Simulation summary

Within HSE06@PBE, anatase hafnium(IV) oxide (I41/amd) is found to have a calculated direct band gap of 6.483 eV. Experiment gives HfO2 (monoclinic, P21/c) a smallest direct gap of 5.61 eV (powder, 300 K, diffuse reflectance). Within PBE, Ta2NbRu3 (P4/mmm) (-2% biaxial strain in the (001) plane) is found to have a N(E) within ~0.2 eV of E_F of 0.847 states/eV per atom, an energy relative to the unstrained structure of 14.46 meV per atom and a direction-averaged in-plane stress σ_ip (positive for tension) of -6.505 GPa. Within PBE, an ultrathin sheet of ScSbSTe2 (remark: without LO-TO splitting) is found to have a highest phonon wavenumber at q = 0 (without LO–TO splitting) of 252 cm^-1. Ni7PtSi8 (Cm) (under 7.5 GPa) was studied in RPBE, where its N(E) within ~0.4 eV of E_F equals 0.283 states/eV per atom. Within SevenNet-l3i5 (machine-learned potential), RuZrBa2O6 (Fm-3m) (using the Ba2TiRuO6 cell parameters) is found to have a bulk modulus B_0 of 214 GPa. B11 CuTi ((100) biaxial strain, ε = -1%) was studied in PET-OMat-S (machine-learned potential), where its V/N equals 14.2 Å³ per atom. When unstrained CuTi (P4/nmm) is measured, the volume is 14.22 Å³/atom (diffraction). Within PBEsol, Zr7Ba2O16 (R-3) is found to have a calculated direct band gap of 4.040 eV. Within PBEsol, Co3Nb2Ta (P4/mmm) (in the ferromagnetic phase) is found to have a magnetic moment per atom of 0.84 μB per atom. ReTiS2Te2 (P-6m2) was studied in PBE+D3(BJ), where its N(E) within ~0.2 eV of E_F equals 0.916 states/eV per atom. Sn5MgO6 (Cm) was studied in PBE+D3, where its calculated direct band gap equals 1.283 eV. Within PBE, ordered Na0.5Li0.5Ti2O3 (P-3m1) is found to have a N(E) within ~0.4 eV of E_F of 0.345 states/eV per atom. Within RPBE, Ga4As3Bi (Pmm2) ((001) biaxial strain, ε = -0.75%) is found to have a N(E) within ~0.2 eV of E_F of 0.012 states/eV per atom. 2H-copper(I) gallium oxide (P63/mmc) ((0001) biaxial strain, ε = -1.5%) was studied in PET-MAD-S 1.6 (machine-learned potential), where its energy relative to the unstrained structure equals 4.813 meV per atom and its direction-averaged in-plane stress σ_ip (positive for tension) equals -4.855 GPa. Within SevenNet-l3i5 (machine-learned potential), MnCrTe2 (P4/mmm) is found to have a V/N of 23.6 Å³ per atom. La2CoHfO6 (P4/mmm) was studied in SCAN (remark: doubtful), where its magnetic moment per atom equals 0.10 μB per atom. ZnMn6GeC2 (P4/mmm) ([100], [001] shear strain component = +2.25%) was studied in PW91, where its magnetic moment per atom equals 0.91 μB per atom. Within HSE06@PBE, GaB4P5 (Cm) is found to have a calculated electronic band gap of 1.16 eV. FeMnW4B4 (P4/m) was studied in LDA, where its magnetic moment per atom equals 0.32 μB per atom. TaNb2WC2 (P3m1) (P3m1 order with 20% unlike pairs) was studied in optB86b-vdW (remark: doubtful: it includes the strain energy of another functional's geometry), where its energy difference ΔE with respect to the P3m1 arrangement having 40% dissimilar-atom pairs equals -1.880 meV per atom. An ultrathin sheet of SnMoS2Se2 was studied in r²SCAN, where its workfunction equals 5.66 eV. boron orthophosphate (BPO4) (P1) was studied in PBEsol, where its D_calc equals 2.915 g/cm^3, its average nearest-neighbour interatomic distance equals 1.461 Å, its a-axis lattice constant equals 4.458 Å, its unit-cell edge length b equals 4.523 Å and its unit-cell edge length c equals 10.20 Å. Measurements on BPO4 (I-4) find a density of 2.81 g/cm³. Within PBEsol, copper(II) metavanadate (CuV2O6) (P-1) is found to have a largest atomic spin magnetic moment of 0.557 μ_B. In the lab, CuV2O6 (P-1) shows an ordered moment of 0.7 μB (triclinic, for Cu, 0 K, powder neutron diffraction with NMR extrapolation). Within rigid-ion Morse (force field), ordered Mg0.2Zn0.8O (Cm) ((100) biaxial strain, ε = -2.4%) is found to have an energy relative to the unstrained structure of 7.245 meV per atom and a direction-averaged in-plane stress σ_ip (positive for tension) of -4.080 GPa. ordered Ta0.2Nb0.8N (R-3m) was studied in PBEsol, where its N(E) within ~0.2 eV of E_F equals 0.476 states/eV per atom. rutile-type magnesium difluoride ((001) biaxial strain, ε = +3%) was studied in PBE, where its energy relative to the unstrained structure equals 9.206 meV per atom and its direction-averaged in-plane stress σ_ip (positive for tension) equals 4.639 GPa. Within LDA, an ultrathin sheet of stannous selenide (SnSe) is found to have a valence band maximum below the vacuum level of 4.49 eV. ordered In0.5Ga0.5Se0.25Te0.75 (Fmm2) ((100) biaxial strain, ε = +1.5%) was studied in PBE, where its electron band mass equals 0.17 m_e. Bi2Mg2Ca (P-3m1) was studied in TPSS, where its hole conductivity effective mass (directional harmonic mean) equals 0.105 m_e. In the lab, it shows a hole mass of 0.46 m_e (single crystal, density-of-states mass from room-temperature Seebeck and Hall data). Within MACE-MPA-0 (machine-learned potential), ordered Al0.25In0.75Sb0.25As0.75 (R3m) is found to have a heat of formation of -0.24 eV/atom. Within SCAN, HfSi7C8 (P3m1) is found to have a calculated direct band gap of 1.558 eV. Pb2ZnSn2Te5 (P4mm) was studied in PET-MAD-S 1.6 (machine-learned potential), where its V/N equals 31.2 Å³ per atom. InBP2 (R3m) (using the GaBP2 cell parameters) was studied in PBE+D3, where its N(E) within ~0.2 eV of E_F equals 0.115 states/eV per atom.